When orthorhombic HoEuReB2 (Pnma) is calculated with PBE+U, the lattice constant a is 7.015 Å, the lattice constant b is 5.329 Å and the lattice constant c is 10.42 Å.

When paraelectric LN (-1.5% biaxial strain in the (11-20) plane) is calculated with GGA-PBEsol, the lattice constant a is 5.138 Å, the lattice constant c is 13.43 Å, the density is 4.740 g/cm³, the mean distance to the nearest neighbour is 1.950 Å, the shortest distance from Nb to its first shell of neighbours is 1.963 Å and the longest distance from Nb to its first shell of neighbours is 1.979 Å. When unstrained LiNbO3 (R-3c) is measured, a = 5.138, c = 13.499 Å (diffraction). When unstrained LiNbO3 (R3c) is measured, the density is 4.64 g/cm³ (298 K).

When cadmoselite (cadmium selenide) (-0.8% biaxial strain in the (0001) plane) is calculated with GGA-PBEsol, the lattice constant a is 4.274 Å, the lattice constant c is 7.082 Å, the density is 5.674 g/cm³, the mean distance to the nearest neighbour is 2.628 Å, the shortest distance from Se to its first shell of neighbours is 2.628 Å and the longest distance from Se to its first shell of neighbours is 2.637 Å. As measured, unstrained CdSe (P63mc) has a = 6.05 Å and a density of 5.74 g/cm³ (300 K).

We ran GGA-PBEsol on monoclinic SnGeSi6O16 (C2) (-1% biaxial strain in the (010) plane) and found that its lattice constant a is 15.71 Å, its lattice constant b is 7.144 Å, its lattice constant c is 7.086 Å, its density is 2.875 g/cm³, its mean distance to the nearest neighbour is 1.652 Å and its shortest distance from O to its first shell of neighbours is 1.629 Å.

We ran GGA-PBE on triclinic Na2H4NiSe2O10 (P-1) (-2% biaxial strain in the (100) plane) and found that its lattice constant a is 5.641 Å, its lattice constant b is 5.888 Å, its lattice constant c is 7.179 Å, its density is 3.411 g/cm³, its mean distance to the nearest neighbour is 1.551 Å and its shortest distance from Se to its first shell of neighbours is 1.650 Å. When Na2H4NiSe2O10 (P-1) is measured, a = 5.912, b = 7.182, c = 5.511 Å (structure determination, on the paper's own axes).

When cubic Zr4CN3 (Pm-3m) is calculated with GGA-PBEsol, the lattice constant a is 4.584 Å, the density is 7.224 g/cm³ and the mean distance to the nearest neighbour is 2.292 Å.

We ran r²SCAN on RhNbO4 (I41md) and found that its lattice constant a is 6.703 Å, its lattice constant c is 5.997 Å, its density is 6.405 g/cm³ and its mean distance to the nearest neighbour is 1.963 Å.

When orthorhombic InCuAu2Sn2 (Immm) is calculated with GGA-PBEsol, the lattice constant a is 3.391 Å, the lattice constant b is 4.319 Å, the lattice constant c is 16.24 Å, the density is 11.30 g/cm³ and the mean distance to the nearest neighbour is 2.768 Å.